Simulation summary

## HfTiP (P-62m)
PBEsol results
heat of formation: -1.19 eV atom⁻¹

## PdAuIn (Imma)
r2SCAN results
heat of formation: -0.35 eV atom⁻¹

## Hf4Cr2IrRh (P4/mmm)
PBEsol results
heat of formation: -0.45 eV atom⁻¹

## Re3HfS4Te4 (R3m)
MACE-MPA-0 (machine-learned potential) results
heat of formation: -0.57 eV atom⁻¹

## C10H8Br2Cl2Sb2Pt (P-1)
rev-vdW-DF2 results
remark: doubtful: it includes the strain energy of another functional's geometry
heat of formation: 0.08 eV atom⁻¹

## TaCl3Br (C2/m)
r2SCAN+D3(BJ) results
heat of formation: -1.53 eV atom⁻¹

## BaMg2Ag3 (P4/mmm)
HSE06 results
heat of formation: -0.14 eV atom⁻¹

## Pb3Sn3S2Te4 (P4mm)
WC results
remark: doubtful: it includes the strain energy of another functional's geometry
heat of formation: -0.33 eV atom⁻¹

## SnTiCl6 (Fm-3m)
SevenNet-0 (machine-learned potential) results
heat of formation: -1.36 eV atom⁻¹

## Ti2Cu3 (Cmcm)
mBEEF results
remark: doubtful: it includes the strain energy of another functional's geometry
heat of formation: -0.14 eV atom⁻¹
observed: Ti2Cu3 (P4/nmm): formation enthalpy -46.8 kJ/mol (calorimetry)

## Rb2LiAlH6 (Fm-3m)
MACE-MPA-0 (machine-learned potential) results
heat of formation: -0.30 eV atom⁻¹

## ScGa2 (P6/mmm)
MACE-MPA-0 (machine-learned potential) results
heat of formation: -0.56 eV atom⁻¹

## Sn4SSe2Te (P4/mmm)
MACE-MPA-0 (machine-learned potential) results
heat of formation: -0.38 eV atom⁻¹

## Co3CuInSn (P3m1)
N12 results
heat of formation: -0.07 eV atom⁻¹

## SnGeSi4 (Cm)
r2SCAN results
heat of formation: 0.07 eV atom⁻¹

## Ta2Ni (I4/mmm)
PET-OMat-S (machine-learned potential) results
heat of formation: -0.11 eV atom⁻¹